Calculated properties

polar orthorhombic HfO2 (space group Pca2_1, No. 29) by PBEsol => mean atomic volume 10.9 Å^3/atom [experiment: HfO2 (P21/c): volume = 11.53 Å³/atom (diffraction)]
AlInO3 (space group P6_3/mmc, No. 194) by MACE-MPA-0 (machine-learned potential) => arithmetic mean of the Voigt and Reuss shear moduli 87.56 GPa, Young's modulus (Voigt–Reuss–Hill average) 225.8 GPa, elastic stiffness constant C11 271.9 GPa, elastic stiffness constant C12 138.7 GPa, elastic stiffness constant C13 122.2 GPa, elastic stiffness constant C33 300.4 GPa
PtTe2, sheet, uniaxially strained by +0.75% along a shortest lattice vector by PBEsol (remark: doubtful) => CBM effective mass 0.20 m_e
WMoN2 (space group P3m1, No. 156), biaxial ε_∥ = -1%, (10-10) plane by PET-OMAD-S (machine-learned potential) => mean atomic volume 9.8 Å^3/atom
Sr4GeBr4 (space group P-43m, No. 215) by PET-OMat-S (machine-learned potential) => mean atomic volume 41.9 Å^3/atom
MoW3SSe7 (space group P3m1, No. 156), biaxial ε_∥ = -1%, (0001) plane by optB88-vdW => calculated smallest direct gap 1.267 eV
Zr2SrBaO6 (space group P4/mmm, No. 123), biaxial ε_∥ = -0.75%, (001) plane by PBE => energy relative to the unstrained structure 1.979 meV per atom, average in-plane normal stress (+ tensile, − compressive) -2.650 GPa
AlGa2N3 (space group I-4m2, No. 119), +1.5% shear, axes [100] and [001] by HSE06@PBE => calculated E_g 3.73 eV [experiment: AlGa2N3 (alloy, P63mc): band gap = 4.09 eV (film, photoluminescence peak)]
SnZnCu2SSe3 (space group Cm, No. 8) by PBEsol => shortest bond length from Sn to its first coordination sphere 2.479 Å, maximum first-shell Sn–neighbour separation r_max 2.583 Å
GeSb2S4, sheet, on the lattice of GeSb2Se4 by rev-vdW-DF2 (remark: doubtful) => work function Φ 6.38 eV
In4Se3S (space group P3m1) by MACE-MPA-0+D3(BJ) (machine-learned potential) => min. optical phonon freq. at Γ (imag. as negative) 17.56 cm⁻¹
hexagonal diamond (C), +2% equibiaxial strain in (0001), other strain components zero by MACE-MPA-0 (machine-learned potential) => min. optical phonon freq. at Γ (imag. as negative) 564.3 cm⁻¹
MoSTe, sheet, ε_biax = +1.5% in plane by PBE => energy relative to the unstrained structure 5.516 meV per atom, avg. in-plane σ_2D (tension > 0) 1.816 N/m
TiO2-II, +1% axial strain in the [001] direction by vdW-DF-C09 => energy relative to the unstrained structure 0.851 meV per atom, uniaxial normal stress (compression negative) 2.662 GPa
rock-salt CaSe, +1.2% axial strain in the [111] direction by LDA => mean atomic volume 24.7 Å^3/atom
2H-WSe2 (space group P63/mmc) by rev-vdW-DF2 => elastic stiffness constant C33 50.02 GPa, elastic stiffness constant C44 17.18 GPa, Poisson's ratio (Voigt–Reuss–Hill average) 0.201 [experiment: WSe2 (2H, P63/mmc): C33 = 52.1 GPa (few layers, 300 K, Raman spectroscopy with linear chain analysis), C44 = 18.6 GPa (few layers, 300 K, Raman spectroscopy with linear chain analysis)]
Fe2SbBr (space group R-3m, No. 166) by PET-OMat-S (machine-learned potential) => formation energy 0.43 eV/atom
Al3P2As (space group Imm2, No. 44), -0.75% axial strain in the [001] direction by GW (G0W0 from PBE) => calculated smallest direct gap 2.313 eV
ZnPbCs2Br6 (space group Pmm2, No. 25), P = 1 GPa by LDA => maximum first-shell Cs–neighbour separation r_max 4.119 Å, relative volume variation -3.435 %
SnZnCdO4 (space group Pmma, No. 51) by MACE-MPA-0 (machine-learned potential) (remark: without LO-TO splitting) => highest-frequency Γ mode without LO–TO splitting 635 cm⁻¹
B2 IrAl (space group Pm-3m) by SCAN => mean atomic volume 13.0 Å^3/atom
Mo5WN6 (space group C2/m, No. 12), +2.25% shear, axes [100] and [001] by PBE => density of states N(E) averaged over approximately E_F ± 0.4 eV 0.484 states/eV per atom, energy relative to the unstrained structure 4.219 meV per atom, tangential stress 5.966 GPa
Zn6MgO7 (space group Cm, No. 8), biaxial ε_∥ = +0.5%, (001) plane by rigid-ion Morse (force field) => mean atomic volume 11.8 Å^3/atom
In2Al3P5 (space group Imm2), -1% biaxial strain in the (100) plane by GFN1-xTB (tight binding) => energy relative to the unstrained structure 1.933 meV per atom, average in-plane normal stress (+ tensile, − compressive) -1.337 GPa
SnGe7Pb4 (space group Cm, No. 8) by PBE => ρ 6.539 g/cm³, ⟨d_NN⟩ 2.659 Å, lattice parameter a 16.31 Å, lattice parameter b 4.411 Å, lattice parameter c 10.68 Å, conventional unit-cell parameter β 105.8 deg
2H-WSSe (space group P63mc) by HSE06@PBE => calculated E_g 1.22 eV [experiment: WSSe (P3m1): optical gap = 1.9 eV (film, 1 layer, 0 K, photoluminescence)]
MgCdBaTeO6 (space group F-43m, No. 216) by PBEsol => mean atomic volume 12.6 Å^3/atom
Hf2MgCaP4 (space group P4/mmm, No. 123) by MACE-MPA-0 (machine-learned potential) (remark: without LO-TO splitting) => highest-frequency Γ mode without LO–TO splitting 386 cm⁻¹
CdMgTe2 (space group P3m1, No. 156), P = 8 GPa by PBEsol+D3(BJ) => average electronic part of the relative permittivity 7.000, directionally averaged long-wavelength refractive index 2.646
Cd6SeS2Te3 (space group P31m) by Stillinger-Weber (force field) (remark: without LO-TO splitting) => highest-frequency Γ mode without LO–TO splitting 340 cm⁻¹
Sb (space group P6_3/mmc, No. 194) by MACE-MPA-0 (machine-learned potential) => mean atomic volume 27.2 Å^3/atom [experiment: volume = 25.11 Å³/atom (diffraction)]
Ga4Na (space group I4/mmm, No. 139), biaxial ε_∥ = -1.2%, (001) plane by MACE-MPA-0 (machine-learned potential) => min. optical phonon freq. at Γ (imag. as negative) 41.51 cm⁻¹